At the BLYP level, Pd2NiSn (space group P4/mmm) shows a N(E) within ~0.2 eV of E$_F$ of 0.511 states/eV per atom and a mean Fermi velocity ⟨v$_F$⟩ of 1.571 10⁵ m/s.
According to LDA, W$_3$S$_2$Se$_4$ (space group P3m1) (remark: doubtful) has a N(E) within ~0.2 eV of E$_F$ of 0.380 states/eV per atom.
According to PBEsol, CrB-type molybdenum monoboride (biaxial ε$_∥$ = +2.4%, (100) plane) has a N(E) within ~0.2 eV of E$_F$ of 0.468 states/eV per atom, a mean Fermi velocity ⟨v$_F$⟩ of 5.786 10⁵ m/s, an energy difference ΔE with respect to the unstrained lattice of 21.95 meV/atom and an average in-plane stress (tensile positive) of 13.91 GPa.
At the LDA (VWN) level, Heusler SnCo$_2$Sc (biaxial ε$_∥$ = +3%, (001) plane) shows a N(E) within ~0.2 eV of E$_F$ of 0.536 states/eV per atom, a mean Fermi velocity ⟨v$_F$⟩ of 3.179 10⁵ m/s, a near-E$_F$ spin polarization of 49.42 % and a max. atomic spin moment m$_s$ of 0.615 μ_B. Experimentally, unstrained SnCo2Sc (Fm-3m) has an ordered moment of 0.55 μB (for Co, magnetization at 5 K).
At the BLYP level, Pd$_4$ZrMg$_3$ (space group P4/mmm) shows a N(E) within ~0.2 eV of E$_F$ of 0.537 states/eV per atom.
At the PBEsol level, SnCoMg$_2$ (space group P6$_3$/mmc) (-1% strain applied along the [11$\bar{2}$0] axis) shows a N(E) within ~0.2 eV of E$_F$ of 0.560 states/eV per atom, an energy difference ΔE with respect to the unstrained lattice of 0.598 meV/atom and a stress along the uniaxial loading direction (positive for tension) of -1.191 GPa.
At the PBEsol level, rutile ruthenium dioxide (+1.5% strain applied along the [100] axis) shows a N(E) within ~0.2 eV of E$_F$ of 0.588 states/eV per atom, a directionally averaged bare plasma frequency of 3.641 eV, a ρ$_{0λ}$ averaged over transport directions of 11.65 10⁻¹⁶ Ω m², an energy difference ΔE with respect to the unstrained lattice of 0.625 meV/atom and a stress along the uniaxial loading direction (positive for tension) of 1.339 GPa. In experiments on unstrained RuO2 (P42/mnm), the plasma energy is 5.22 eV (Drude term of Drude-Lorentz fit, bulk).
According to HSE06, AgIrTi$_4$ (space group P4/mmm) (at 4 GPa) has a N(E) within ~0.2 eV of E$_F$ of 0.342 states/eV per atom.
According to r2SCAN, Cu$_2$Mg$_2$La (space group I4/mmm) has a N(E) within ~0.2 eV of E$_F$ of 0.628 states/eV per atom.
According to LDA, ZnSc$_3$N (space group Pm$\bar{3}$m) (remark: doubtful: the average over energy may be far from the value at the Fermi level itself, and can even change the other way) has a N(E) within ~0.2 eV of E$_F$ of 1.083 states/eV per atom.
At the PBEsol level, gray tin (tin) (-3% axial strain along [110] at fixed cross-section) shows a N(E) within ~0.2 eV of E$_F$ of 0.065 states/eV per atom, an energy difference ΔE with respect to the unstrained lattice of 7.893 meV/atom and a stress along the uniaxial loading direction (positive for tension) of -2.232 GPa.
At the PBEsol level, LuY$_3$Mg$_2$ (space group P4/mmm) shows a N(E) within ~0.2 eV of E$_F$ of 1.335 states/eV per atom, a Voigt–Reuss–Hill shear modulus of 21.29 GPa, a polycrystalline Young's modulus (Hill) of 54.74 GPa, an elastic modulus C$_{11}$ of 62.98 GPa, an elastic modulus C$_{12}$ of 31.67 GPa and an elastic modulus C$_{13}$ of 37.80 GPa.
At the PBEsol level, Al$_2$Co$_3$Zn (space group P4/mmm) shows a N(E) within ~0.2 eV of E$_F$ of 0.369 states/eV per atom, a Voigt–Reuss–Hill shear modulus of 117.1 GPa, a polycrystalline Young's modulus (Hill) of 291.9 GPa, an elastic modulus C$_{11}$ of 302.3 GPa, an elastic modulus C$_{12}$ of 136.1 GPa and an elastic modulus C$_{13}$ of 139.4 GPa.
At the optB86b-vdW level, Nb2Mo2CN2 (space group Imm2) shows a N(E) within ~0.2 eV of E$_F$ of 0.452 states/eV per atom.
According to r2SCAN, RhScLaSi$_2$ (space group I$\bar{4}$m2) has a N(E) within ~0.2 eV of E$_F$ of 0.483 states/eV per atom, a directionally averaged bare plasma frequency of 3.076 eV, an ω$_p$ (basal plane) of 3.248 eV, a Drude plasma frequency for light polarized along c of 2.699 eV, a ρ$_{0λ}$ averaged over transport directions of 19.27 10⁻¹⁶ Ω m² and a basal-plane ρλ of 18.31 10⁻¹⁶ Ω m².
According to PBEsol+SOC, VInO2 (space group R-3m) has a N(E) within ~0.2 eV of E$_F$ of 0.835 states/eV per atom, a max. atomic spin moment m$_s$ of 1.610 μ_B and a magnitude of the largest atomic orbital magnetic moment of 0.058 μ_B.
According to PBEsol, Ga$_3$Zn$_2$La (space group P6/mmm) has a N(E) within ~0.2 eV of E$_F$ of 0.409 states/eV per atom, a Voigt–Reuss–Hill shear modulus of 32.57 GPa, a polycrystalline Young's modulus (Hill) of 85.71 GPa, an elastic modulus C$_{11}$ of 118.8 GPa, an elastic modulus C$_{12}$ of 50.61 GPa and an elastic modulus C$_{13}$ of 53.75 GPa.
According to vdW-DF-cx, Cu$_2$Si (space group P$\bar{6}$2m) has a N(E) within ~0.2 eV of E$_F$ of 0.236 states/eV per atom.
According to BEEF-vdW, In$_2$CoSc$_3$ (space group P4/mmm) has a N(E) within ~0.2 eV of E$_F$ of 0.491 states/eV per atom, a near-E$_F$ spin polarization of -4.81 %, a Voigt–Reuss–Hill shear modulus of 39.90 GPa, a polycrystalline Young's modulus (Hill) of 101.4 GPa, an elastic modulus C$_{11}$ of 123.5 GPa and an elastic modulus C$_{12}$ of 31.34 GPa.
According to r2SCAN, Zn$_6$HfMg$_2$ (space group P6/mmm) has a N(E) within ~0.2 eV of E$_F$ of 0.407 states/eV per atom.
According to optB88-vdW, Zr6NiGa2 (space group P-62m) has a N(E) within ~0.2 eV of E$_F$ of 1.148 states/eV per atom.
According to HSE06+D3(BJ), Bi$_4$Se$_2$S (space group R$\bar{3}$m) (at 1.5 GPa) has a N(E) within ~0.2 eV of E$_F$ of 0.061 states/eV per atom.
At the PBEsol level, GaInTiY (space group F$\bar{4}$3m) (remark: not the ground state) shows a N(E) within ~0.2 eV of E$_F$ of 1.089 states/eV per atom, a mean Fermi velocity ⟨v$_F$⟩ of 2.338 10⁵ m/s, a near-E$_F$ spin polarization of 52.68 %, an elastic modulus C$_{11}$ of 59.43 GPa, an elastic modulus C$_{12}$ of 90.08 GPa and an elastic modulus C$_{44}$ of 32.35 GPa.
At the r²SCAN+SOC level, WZrN (space group Imma) (constrained to the TiWN lattice) shows a N(E) within ~0.2 eV of E$_F$ of 0.352 states/eV per atom.